DFT results

DFT (PBE) gives cubic Ca$_2$OsH$_6$ (Fm$\bar{3}$m) (+2% biaxial (110) strain at constant perpendicular cell length) a lowest optical phonon at the zone centre (negative if imaginary) of 147.0 cm⁻¹.
DFT (PBE) gives trigonal MgZn$_2$O$_3$ (P3m1) (P3m1 ordering, 17% unlike pairs) an energy of formation of -1.82 eV/atom.
DFT (PBEsol) predicts that CsSb2Se4 (P-1) (+2% biaxial strain in the (001) plane) has a calculated smallest direct gap of 1.233 eV.
PBE+D3 gives triclinic SnGeSb$_4$Te$_8$ (P1) a calculated smallest direct gap of 0.205 eV.
GW (G0W0@PBE) gives cubic SiO$_2$ (Fd$\bar{3}$m) a calculated band gap of 8.49 eV. Experimentally, SiO2 (quartz, P3121) has a band gap of 9.0 eV (approximate).
DFT (PBEsol) gives monoclinic Ba$_2$LaTaO$_6$ (C2/m) an energy of formation of -3.17 eV/atom.
DFT (PBEsol) predicts that rhombohedral MgMnO$_2$ (R$\bar{3}$m) (remark: not the ground state) has a net moment of 1.25 μB/atom.
PET-OMAD-S (machine-learned potential) gives In6CrO12 (R-3) an elastic constant C11 of 2.76 GPa, an elastic constant C12 of 330.7 GPa, an elastic constant C13 of 115.9 GPa, an elastic constant C33 of 263.4 GPa and an elastic constant C44 of -19.15 GPa.
PW91 gives hexagonal Ta$_5$Si$_3$ (under biaxial strain of -2% in the (0001) plane) a density of states within about 0.4 eV of the Fermi level of 0.591 states/eV per atom.
PET-MAD-S 1.6 (machine-learned potential) predicts that hexagonal LaB$_2$ (P6/mmm) (under biaxial strain of +3% in the (11$\bar{2}$0) plane) (remark: without LO-TO splitting) has a top optical phonon of 650 cm-1.
HSE06@PBE predicts that monoclinic Cd$_3$STe$_2$ (Cm) has a calculated smallest direct gap of 0.960 eV.
PBE+D3(BJ) predicts that cubic KInSn (F$\bar{4}$3m) has a lowest optical phonon at the zone centre (negative if imaginary) of 115.8 cm⁻¹.
BLYP predicts that rhombohedral YAlO$_3$ (R$\bar{3}$c) has a calculated smallest direct gap of 5.190 eV.
MEAM (force field) predicts that orthorhombic MnFeCoNi$_5$ (Pmm2) has a volume of 11.3 Å³/atom.
DFT (PBE) gives monoclinic Li$_2$TiO$_3$ (C2/c) (under biaxial strain of -2.4% in the (001) plane) a lattice constant a of 5.099 Å, a lattice constant b of 8.427 Å, a lattice constant c of 5.094 Å, a density of 3.573 g/cm³, a mean distance to the nearest neighbour of 1.985 Å and a shortest distance from O to its first shell of neighbours of 1.964 Å. Experimentally, unstrained Li2TiO3 (β, C2/c) has a density of 3.411 g/cm³ (ceramic, biphasic sample, nominal 90 mol% Li2TiO3 in Li4SiO4, XRD Rietveld refinement).
DFT (PBE) predicts that cubic AlP (+3% [001] uniaxial strain) has a lowest optical phonon at the zone centre (negative if imaginary) of 418.6 cm⁻¹, a mean electronic relative permittivity of 8.190, a long-wavelength refractive index (mean over directions) of 2.862 and a birefringence (extraordinary less ordinary index) of 0.038. In experiments on unstrained AlP (F-43m), the electronic permittivity is 7.54. In experiments on unstrained AlP (zincblende, F-43m), the refractive index is 3 (at 500 nm).